Computed values

Formula & Symmetry & experiment & Method & Formation energy [eV/atom] \\
\hline
Re3Rh & P63/mmc & - & r2SCAN & -0.2 \\
HfGe$_{2}$ & Cmcm & - & r2SCAN & -0.5 \\
LaPd$_{2}$Al$_{3}$ & C2/m & - & r2SCAN & -0.8 \\
Rb$_{3}$KO$_{2}$ & R3m & - & HSE06 & -0.9 \\
CsIn$_{2}$SbO$_{6}$ & C2/m & - & r2SCAN & -1.8 \\
NaCuNiF$_{6}$ & P4$_{2}$/m & - & r2SCAN+U & -2.2 \\
BaCaSn & P63/mmc & - & optB86b-vdW & -0.7 \\
Tl$_{2}$AgCuF$_{6}$ & Fm$\bar{3}$m & - & HSE06 & -1.6 \\
HfGeS & P4/nmm & - & r2SCAN & -1.2 \\
Ta3MoB4 & Pmm2 & - & r2SCAN & -0.8 \\
U$_{2}$TiO$_{6}$ & P2/c & - & r2SCAN & -3.5 \\
B2PN & I-42d & - & r2SCAN & -0.5 \\
KBaFeH6 & F-43m & - & r2SCAN & -0.3 \\
YPtHg & Pnma & - & r2SCAN & -0.9 \\
K8Ge3V13O40 & P1 & - & r2SCAN+U & -2.3 \\
Sc$_{2}$FeAlSi & Imm2 & - & r2SCAN & -0.4 \\
CaBiF$_{7}$ & P2$_{1}$2$_{1}$2 & - & r2SCAN & -2.8 \\
B2SeS & P2/m & - & r2SCAN+rVV10 & -0.3 \\
La2PtCuSn4 & I-42m & - & r2SCAN & -0.6 \\
S$_{2}$N$_{2}$ & P2$_{1}$/c & formation enthalpy 460 kJ/mol for S4N4 (monoclinic, 298 K) & r2SCAN & 0.7 \\
La$_{2}$SnS$_{5}$ & Pbam & - & PBE & -1.5 \\
MnSeO$_{4}$ & I$\bar{4}$ & - & r2SCAN+U & -1.2 \\
Pd$_{2}$In & P6$_{3}$/mmc & Pd2In (Pnma): formation enthalpy -181.2 kJ/mol (powder, 320 K, liquid-tin solution calorimetry) & r2SCAN & -0.5 \\
2H-MoTe2 & P63/mmc & MoTe2 (P21/m): formation enthalpy -84 kJ/mol (powder, 298.15 K, quoted from O'Hare and Hope) & PBE & -0.3 \\